| Compound | Space group | Case | experiment | Theory | Remark | Result |
|---|---|---|---|---|---|---|
| CsCl-type YZn | - | - | band gap 0 eV (a metal, no gap) | GGA-PBEsol | - | theoretical energy gap 0.00 eV |
| rock-salt sodium chloride | Fm$\bar{3}$m, no. 225 | - | shear modulus 14.4 GPa (298 K), Young's modulus 40 GPa (rock salt), C11 49 GPa (rock salt), C12 12.8 GPa (293 K), C44 12.7 GPa (NaCl structure, 298 K, adiabatic) | GGA-PBE | - | directionally averaged hole effective mass (harmonic mean) 1.366 m0; Voigt–Reuss–Hill shear modulus 14.19 GPa; Hill Young's modulus E$_H$ 35.47 GPa; elastic modulus C$_{11}$ 47.24 GPa; elastic modulus C$_{12}$ 11.82 GPa; elastic modulus C$_{44}$ 12.23 GPa |
| C15 CaNi$_2$ | - | - | - | revPBE | - | formation energy per atom -0.16 eV per atom |
| HfNi2Ga | Fm-3m | - | volume 13.81 Å³/atom (diffraction) | DFT-LDA | - | mean atomic volume 12.9 Å³/atom |
| MgO$_2$Zn | P3m1, no. 156 | (0001) biaxial strain, ε = -1% | - | PET-OMat-S (machine-learned potential) | - | strain energy per atom 1.585 meV/atom; mean biaxial stress (tension positive) -2.053 GPa |
| MoSiW | F$\bar{4}$3m, no. 216 | using the WRuSi cell parameters | - | GGA-PBEsol | without LO-TO splitting | top zone-centre optical mode 317 cm⁻¹ |
| rock-salt yttrium monosulfide | - | - | - | r2SCAN meta-GGA | without LO-TO splitting | top zone-centre optical mode 292 cm⁻¹ |
| N$_3$TiZr$_2$ | I4/mmm, no. 139 | - | - | r2SCAN meta-GGA | - | average DOS within approximately ±0.2 eV of the Fermi level 0.364 states/eV per atom |
| β1-trinickel silicide | - | - | - | GGA-PBE | - | ⟨v$_F$⟩ 1.660 10⁵ m/s |
| C$_2$Hf$_2$NZr | P$\bar{3}$m1, no. 164 | - | - | SevenNet-l3i5 (machine-learned potential) | - | bulk modulus 235 GPa |
| wurtzite cadmium sulfide | - | - | a = 4.137 Å (hexagonal), density 4.8261 g/cm³ (greenockite, X-ray) | GGA-PBEsol | - | unit-cell edge length a 4.118 Å; c lattice constant 6.703 Å; mass density 4.874 g/cm³; ⟨d$_{NN}$⟩ 2.518 Å |
| NiAs-type IrSn | P6$_3$/mmc, no. 194 | (0001) biaxial strain, ε = -1.6% | - | GGA-PBE | - | theoretical energy gap 0.00 eV |
| Cd$_2$Sb$_2$Sr | P$\bar{3}$m1, no. 164 | - | volume 30.04 Å³/atom (diffraction) | r2SCAN meta-GGA | - | mean atomic volume 30.8 Å³/atom |
| AlB$_3$N$_4$ | P$\bar{4}$m2, no. 115 | - | - | GGA-PBEsol | - | theoretical lowest direct bandgap 3.322 eV |
| Ag | Fm-3m | - | bulk modulus 100.7 GPa (300 K) | GGA-PBE | - | bulk modulus 91 GPa |
| fcc copper | - | P = 8 GPa | Cu (Fm-3m) at ambient pressure: electron–phonon coupling constant 0.08 (femtosecond pump-probe reflectivity) | r2SCAN meta-GGA | - | electron-phonon coupling parameter 0.114; mean free path of electrons at 300 K 43.70 nm |